Simulation summary

## Sr₆Se₃TeS₂ (C2/m)
r2SCAN results
formation enthalpy: -2.33 eV atom⁻¹

## Cr₅Pb intermetallic (Cmmm)
PBEsol results
remark: doubtful
bulk elastic modulus: 153 GPa

## lithium niobate-type MgTiO₃
HSE06 results
calculated electronic band gap: 5.11 eV
lab value: MgTiO3 (R-3): band gap 3.7 eV (298 K)

## CdZn₂SSe₂ (I4̄m2)
r2SCAN results
V/N: 23.5 A^3/atom

## Zn₄SSe₃ (P3m1), (0001) in-plane biaxial strain of -1.5%
r2SCAN results
static dielectric constant ε0: 8.9

## Ga₂Al₃P₃As₂ (Imm2)
PET-OMat-S (machine-learned potential) results
V/N: 21.9 A^3/atom

## VGe2 (P6222)
r2SCAN-L results
V/N: 14.7 A^3/atom

## Sr₂AuO₂F (R3̄m)
r2SCAN results
V/N: 19.2 A^3/atom

## ScCuIn (P63/mmc)
PBEsol results
bulk elastic modulus: 90 GPa

## InSnCu4 (F-43m), on the lattice of InNbCu4
optB88-vdW results
mean density of states in a window of roughly ±0.2 eV centred on EF: 0.225 states/eV per atom

## KBe₂BO₃F₂ (R32), (101̄0) in-plane biaxial strain of -2.25%
PBEsol results
minimum optical phonon frequency ω_min at the Γ point (imaginary modes negative): 69.51 cm⁻¹
mean high-frequency relative permittivity: 2.252
directionally averaged long-wavelength refractive index: 1.501
lab value: unstrained KBe2BO3F2 (R32): refractive index 1.4044 (at 400 nm, along c)

## LuAuSSe (R3̄m)
r2SCAN+D4 results
hole effective mass mh* harmonically averaged over directions: 0.899 m0

## TiRhCu₂ intermetallic (P4/mmm)
LDA results
mean density of states in a window of roughly ±0.2 eV centred on EF: 1.021 states/eV per atom
average electron speed at the Fermi level: 2.197 10⁵ m/s

## Li₂Ga₂Se₃S (C2)
SevenNet-0 (machine-learned potential) results
formation enthalpy: -0.94 eV atom⁻¹

## LaAuAl5 (P4/mmm)
PBEsol results
minimum optical phonon frequency ω_min at the Γ point (imaginary modes negative): 91.12 cm⁻¹
ab-plane electron-phonon resistivity at 300 K: 17.66 μΩ cm
e-ph resistivity at 300 K (I ∥ c): 42.01 μΩ cm
electron-phonon coupling constant λ: 0.484
electron mean free path at 300 K: 7.798 nm

## Sr₄SSe₃ (R3̄m)
r2SCAN results
V/N: 30.0 A^3/atom

## SnGe5Se5Te (P3m1), at 0.5 GPa
r2SCAN results
V/N: 24.7 A^3/atom

## Ti5WGa2 (I4/mmm)
PET-OMat-S (machine-learned potential) results
minimum optical phonon frequency ω_min at the Γ point (imaginary modes negative): 99.69 cm⁻¹

## cadmium scandium oxide CdSc₃O (Pm3̄m)
BLYP results
remark: without LO-TO splitting
ω_max(Γ): 412 cm⁻¹

## BaLaZr2O6 (P4/mmm), on the lattice of BaLaTi2O6
vdW-DF-cx results
mean density of states in a window of roughly ±0.2 eV centred on EF: 0.280 states/eV per atom

## bismuth aluminum selenide BiAlSe₃ (R3m)
LDA results
formation enthalpy: -0.54 eV atom⁻¹

## Cd₂Pb₂SeTe₃ (R3m)
HSE06 results
calculated minimum vertical band gap: 1.719 eV
hole effective mass mh* harmonically averaged over directions: 0.714 m0

## barium gold phosphide Ba₂AuP (R3̄m)
PBEsol results
V/N: 34.9 A^3/atom

## SrCo₃Al₂ intermetallic (P6/mmm)
vdW-DF-cx results
mean density of states in a window of roughly ±0.4 eV centred on EF: 1.181 states/eV per atom
electron spin polarization in an energy window around EF: -49.93 %
maximum local spin moment: 0.674 μB

## zirconium silicide Zr₂Si (I4/mcm), ε_biax = +1.6% in the (001) plane, all other strains zero
PET-OMat-S (machine-learned potential) results
remark: without LO-TO splitting
ω_max(Γ): 313 cm⁻¹

## LaPtGa3 (I4mm)
PET-OMAD-S (machine-learned potential) results
Voigt–Reuss–Hill shear modulus: 29.63 GPa
Young's modulus E in the Hill approximation: 80.16 GPa
elastic modulus C11: 119.9 GPa
elastic modulus C12: 67.50 GPa
elastic modulus C13: 75.57 GPa
elastic modulus C33: 145.9 GPa

## PdSbAs (Pmn21), -0.8% biaxial strain in the (001) plane
r2SCAN results
V/N: 21.1 A^3/atom

## magnesium mercury zinc telluride MgHgZn₂Te₄ (P3m1), (0001) in-plane biaxial strain of -2%
HSE06 results
V/N: 30.9 A^3/atom

## ytterbium nickel silicide YbNi₂Si₂ (I4/mmm)
r2SCAN results
formation enthalpy: -0.77 eV atom⁻¹

## zircon-type HfSiO₄, at 15 gigapascals
r2SCAN results
volume change: -5.304 %

## Hf₂ZrGa₃ intermetallic (Cmmm), (001) in-plane biaxial strain of +0.75%
PBEsol results
calculated electronic band gap: 0.00 eV

## CoCuAg₈ intermetallic (Cmmm)
HSE06 results
remark: not the ground state
calculated electronic band gap: 0.00 eV